Within PBE+D3(BJ), NbW₃Se₈ (space group Pmm2) is found to have an average volume per atom of 20.1 A^3/atom.

Within PBE+U, Ag₄CoO₃ (space group Cc) is found to have an average volume per atom of 15.1 A^3/atom.

Within DFT-PBE, K2Te (space group Fm-3m) (+1% biaxial strain in the (110) plane) is found to have an average volume per atom of 47.2 A^3/atom. As measured, unstrained K2Te (Fm-3m) has a volume of 45.15 Å³/atom (diffraction).

Within PBEsol+U, Li2S (space group P63/mmc) is found to have an average volume per atom of 13.7 A^3/atom. Measurements on Li2S (Fm-3m) find a volume of 15.62 Å³/atom (diffraction).